DFT results

PBEsol predicts that Li2In2SiSe6 [Cc] has a ΔHf of -0.73 eV per atom.

HSE06+D3 predicts that B1 AgCl has a high-frequency dielectric constant of 4.27. In experiments on it, the electronic permittivity is 4.04 (square of refractive index).

OFR2 predicts that α-Mg3Bi2 has a ΔHf of -0.26 eV per atom. As measured, it has a formation enthalpy of -36.5 kcal/mol, or -0.317 eV/atom.

r2SCAN+D3 predicts that inyoite (CaB3O3(OH)5·4H2O) has a unit-cell edge length a of 8.263 Å, a cell parameter along the b axis of 11.927 Å, a c-axis lattice parameter of 10.512 Å and an interaxial angle β of 114.36 °.

an optimally tuned hybrid with spin-orbit coupling gives PbVO3Cl [Pnma] (geometry optimized at the r²SCAN+rVV10 level) a theoretical VBM–CBM gap of 3.96 eV. Experimentally, it has a band gap of 2.25 eV (powder, diffuse reflectance).

BLYP predicts that intermetallic CeSn3 [Pm-3m] has a G (polycrystalline average) of 20.1 GPa, a Young's modulus of a randomly oriented polycrystal of 52.4 GPa, an effective isotropic Poisson ratio of 0.305, an elastic stiffness constant C11 of 64.3 GPa, an elastic stiffness constant C12 of 34.9 GPa and an elastic stiffness constant C13 of 34.9 GPa. In the lab, it shows a Young's modulus of 69 GPa (nanoindentation) and a C11 of 81 GPa.

PBE gives NaCl-type NaBr a volume per atom of 27.4 Å3/atom. When it is measured, the volume is 26.65 Å³/atom (305 K, diffraction).

SCAN predicts that fluorite-type SrCl2 [Fm-3m] has a G (polycrystalline average) of 19.1 GPa, a Young's modulus of a randomly oriented polycrystal of 49.8 GPa, an effective isotropic Poisson ratio of 0.303, an elastic stiffness constant C11 of 81.1 GPa, an elastic stiffness constant C12 of 22.8 GPa and an elastic stiffness constant C13 of 22.8 GPa. Measurements on it find a shear modulus of 16.1 GPa (fluorite), a Poisson's ratio of 0.327 (fluorite, single crystal, 298 K, isotropic Hill average from single-crystal elastic constants, Brillouin scattering), a C11 of 70.2 GPa (195 K, ultrasonic pulse echo) and a C12 of 16.4 GPa.